{"formula": "BaSrTi2O6", "sg": "Fm-3m", "case": "under uniaxial strain of -1.5% in the [111] direction", "xc": "BLYP", "electron effective mass [electron masses]": 0.57}
{"formula": "Ag4SeTe", "sg": "Pc", "case": "under 0.5 GPa", "xc": "GGA-PBEsol", "remark": "doubtful: the gap is so narrow that the bands may be crossed or inverted", "calculated smallest direct gap [eV]": 0.271}
{"formula": "CdSiO3", "sg": "Imm2", "case": "in the ZnSiO3 lattice", "xc": "GGA-PBEsol", "hole mass (harmonic mean over directions) [m_e]": 0.890}
{"formula": "V6CN5", "sg": "P2/m", "case": "(001) in-plane biaxial strain of +2%", "xc": "GFN1-xTB (tight binding)", "volume [Å³ per atom]": 8.6}
{"formula": "Co5Ge2Si3", "sg": "P4/mmm", "case": "(001) in-plane biaxial strain of +1%", "xc": "GGA-PBE", "strain normal to the (001) plane [%]": -1.242}
{"formula": "Pb2Ge5Si5", "sg": "P3m1", "xc": "r²SCAN", "volume [Å³ per atom]": 24.2}
{"formula": "TiV", "sg": "R-3m", "xc": "PET-MAD-S 1.6 (machine-learned potential)", "lowest optical phonon at the zone centre (negative if imaginary) [cm⁻¹]": 60.38}
{"formula": "Sn2CGe", "sg": "Pm", "xc": "GGA-PBEsol", "calculated band gap [eV]": 0.00}
{"formula": "HfZrSiGeO8", "sg": "I-4m2", "case": "(001) in-plane biaxial strain of +1.2%", "xc": "r²SCAN", "hole mass (harmonic mean over directions) [m_e]": 2.540}
{"formula": "RuPtNi2Si4", "sg": "Pm", "case": "+3% strain along the [100] axis, no transverse cell relaxation", "xc": "DFT-LDA", "density of states within about 0.2 eV of the Fermi level [states/eV per atom]": 0.332}
{"formula": "chalcopyrite MgSiP2", "case": "(001) in-plane biaxial strain of -1.5%", "xc": "mBJ", "hole mass (harmonic mean over directions) [m_e]": 0.448}
{"formula": "NaTiS2", "sg": "R-3m", "xc": "DFT-LDA", "volume [Å³ per atom]": 16.9, "experimental value": "volume = 17.87 Å³/atom (diffraction)"}
{"formula": "alpha-Co", "sg": "P63/mmc", "xc": "GGA-PBEsol", "density of states within about 0.2 eV of the Fermi level [states/eV per atom]": 0.833, "mean Fermi velocity [10⁵ m/s]": 3.802, "spin polarisation near the Fermi level [%]": -60.61, "shear modulus (Hill average) [GPa]": 122.9, "Young's modulus (Hill average) [GPa]": 315.8, "elastic constant C11 [GPa]": 417.8, "experimental value": "shear modulus = 76.5 GPa, Young's modulus = 211 GPa (hcp), C11 = 307 GPa (hexagonal, single crystal, 298 K, adiabatic)"}
{"formula": "ZrVSi2", "sg": "Pmmm", "xc": "vdW-DF-cx", "density of states within about 0.2 eV of the Fermi level [states/eV per atom]": 0.728, "mean Fermi velocity [10⁵ m/s]": 3.832}
{"formula": "VWO5", "sg": "Pmn21", "case": "(001) in-plane biaxial strain of +1.2%", "xc": "LAK", "largest spin moment on one atom [μB]": 0.957}
{"formula": "MgSiN2", "sg": "P3m1", "xc": "PBE+D3(BJ)", "elastic constant C33 [GPa]": 328.0, "elastic constant C44 [GPa]": 59.56, "Poisson's ratio (Hill average)": 0.270, "longitudinal speed of sound in a polycrystal [km/s]": 9.361, "transverse speed of sound in a polycrystal [km/s]": 5.256, "elastic Debye temperature [K]": 784.1, "experimental value": "MgSiN2 (Pna21): Poisson's ratio = 0.246 (powder), longitudinal speed of sound = 10.33 km/s (polycrystal), transverse speed of sound = 5.99 km/s (polycrystal), Debye temperature = 900 K (polycrystal, from elastic constants)"}
{"formula": "Nb2CSb", "sg": "P63/mmc", "case": "on the lattice of Nb2CAs", "xc": "r²SCAN", "mean distance to the nearest neighbour [Å]": 2.326, "mean distance from the Sb site to its 6 nearest neighbours [Å]": 2.733}
{"formula": "SnPt2S6", "sg": "P-3m1", "xc": "GGA-PBE", "calculated smallest direct gap [eV]": 1.074}
{"formula": "TiVI6", "sg": "P-31m", "case": "under uniaxial strain of +1% in the [0001] direction", "xc": "PBE+D3(BJ)", "density of states within about 0.2 eV of the Fermi level [states/eV per atom]": 0.530, "spin polarisation near the Fermi level [%]": 52.68, "largest spin moment on one atom [μB]": 2.145, "energy relative to the unstrained cell [meV/atom]": 0.495, "uniaxial stress, positive in tension [GPa]": 0.478}
{"formula": "RbInClBr", "sg": "P4mm", "xc": "r²SCAN", "electron effective mass [electron masses]": 0.35}
{"formula": "Si5GeN8", "sg": "Pm", "xc": "GGA-PBEsol", "formation energy [eV per atom]": -1.03}
{"formula": "BaLa2HfO6", "sg": "P21/c", "xc": "MACE-MPA-0 (machine-learned potential)", "shear modulus (Hill average) [GPa]": 49.27, "Young's modulus (Hill average) [GPa]": 127.6, "Poisson's ratio (Hill average)": 0.295, "longitudinal speed of sound in a polycrystal [km/s]": 4.994, "transverse speed of sound in a polycrystal [km/s]": 2.692, "elastic Debye temperature [K]": 349.0}
{"formula": "SiO2", "sg": "C2221", "xc": "r²SCAN", "volume [Å³ per atom]": 14.9, "experimental value": "volume = 15.08 Å³/atom (diffraction)"}
{"formula": "HfMo2N3", "sg": "P-6m2", "xc": "GGA-PBEsol", "density [g/cm³]": 10.99, "mean distance to the nearest neighbour [Å]": 2.190, "lattice constant a [Å]": 2.905, "lattice constant c [Å]": 17.06, "mean distance from the Hf site to its 6 nearest neighbours [Å]": 2.238}
{"formula": "Sr3MnRhO6", "sg": "C2/c", "xc": "PBE+U", "lattice constant a [Å]": 9.389, "lattice constant b [Å]": 9.714, "lattice constant c [Å]": 6.703, "β of the conventional cell [°]": 93.00}
{"formula": "Mo2Ru2CAs3", "sg": "P3m1", "xc": "rSCAN", "calculated band gap [eV]": 0.00}
{"formula": "cubic SrHfO3", "sg": "Pm-3m", "xc": "WC", "calculated smallest direct gap [eV]": 3.959, "experimental value": "SrHfO3 (Pnma): band gap = 6.1 eV (film, spectroscopic ellipsometry)"}
{"formula": "InCuO", "sg": "Cmme", "xc": "GGA-PBEsol", "volume [Å³ per atom]": 17.0}
{"formula": "HfV4S5Se5", "sg": "P3m1", "case": "under 2 GPa", "xc": "rSCAN", "magnetic moment [μB per atom]": 0.28}
{"formula": "Fe2Mo", "sg": "P63/mmc", "case": "(10-10) in-plane biaxial strain of +1%", "xc": "GGA-PBEsol", "remark": "doubtful", "lattice constant c [Å]": 7.711, "density [g/cm³]": 9.681, "mean distance to the nearest neighbour [Å]": 2.412, "shortest distance from Fe to its first shell of neighbours [Å]": 2.246, "longest distance from Fe to its first shell of neighbours [Å]": 2.380, "strain normal to the (10-10) plane [%]": -0.696, "experimental value": "unstrained Fe2Mo (P63/mmc): a = 4.73, c = 7.76 Å (powder)"}
{"formula": "Na3TaNb2O9", "sg": "P-3m1", "case": "under 15 GPa", "xc": "HSE06@PBE", "calculated smallest direct gap [eV]": 4.055}
{"formula": "Hf2Zr3Se10", "sg": "C2/m", "case": "under uniaxial strain of +1.5% in the [010] direction", "xc": "GGA-PBE", "volume [Å³ per atom]": 22.4}